DFT results

At the DFT-PBE level, monoclinic PtPdGe<sub>2</sub> (P2<sub>1</sub>/c) (m/n superlattice, m = 2, n = 2) shows a density of states N(E) averaged over approximately E<sub>F</sub> ± 0.4 eV of 0.293 states/eV per atom. According to SCAN, rock-salt aluminium phosphide has a density of states N(E) averaged over approximately E<sub>F</sub> ± 0.4 eV of 0.267 states/eV per atom. At the DFT-PBEsol level, monoclinic Cd<sub>4</sub>AsPCl<sub>2</sub> (Pm) (m/n superlattice, m = 2, n = 2) shows a density of states N(E) averaged over approximately E<sub>F</sub> ± 0.4 eV of 0.121 states/eV per atom. At the DFT-PBE level, monoclinic Ga<sub>2</sub>InAlN<sub>2</sub>As<sub>2</sub> (Pc) (m/n superlattice, m = 2, n = 2) shows a density of states N(E) averaged over approximately E<sub>F</sub> ± 0.4 eV of 0.139 states/eV per atom. According to r2SCAN+rVV10, YAuZn (I4mm) (remark: doubtful) has a density of states N(E) averaged over approximately E<sub>F</sub> ± 0.4 eV of 0.424 states/eV per atom. According to PBE+SOC, trigonal NbTaCN (P3m1) (m/n superlattice, m = 2, n = 2) has a density of states N(E) averaged over approximately E<sub>F</sub> ± 0.4 eV of 0.365 states/eV per atom. At the RPBE level, HfTiCN (P-6m2) (4 + 4 superlattice) shows a density of states N(E) averaged over approximately E<sub>F</sub> ± 0.4 eV of 0.256 states/eV per atom. At the r2SCAN+D3(BJ) level, 1T-TiSe2 (P-3m1) (remark: doubtful) shows a density of states N(E) averaged over approximately E<sub>F</sub> ± 0.4 eV of 0.236 states/eV per atom. At the DFT (LDA) level, rhombohedral RuZrPbSnO<sub>6</sub> (R3m) (m/n superlattice, m = 1, n = 1) shows a density of states N(E) averaged over approximately E<sub>F</sub> ± 0.4 eV of 0.380 states/eV per atom, a spin polarisation near the Fermi level of -44.11 % and a highest spin moment of any atom of 1.281 Bohr magnetons. As measured, Ni2MnIn (Fm-3m) has an ordered moment of 3.7 μB (for Mn, 15 K, XMCD). At the DFT-PBEsol level, Ni2MnIn (Fm-3m) shows a density of states N(E) averaged over approximately E<sub>F</sub> ± 0.4 eV of 0.675 states/eV per atom, a spin polarisation near the Fermi level of -31.05 % and a highest spin moment of any atom of 3.462 Bohr magnetons. At the DFT-PBE level, orthorhombic PtPdGeSi (Pmn2<sub>1</sub>) (m/n superlattice, m = 2, n = 2) shows a density of states N(E) averaged over approximately E<sub>F</sub> ± 0.4 eV of 0.261 states/eV per atom. According to DFT-PBEsol, tetragonal ZnRu<sub>2</sub>Ge (P4/mmm) has a density of states N(E) averaged over approximately E<sub>F</sub> ± 0.4 eV of 0.899 states/eV per atom.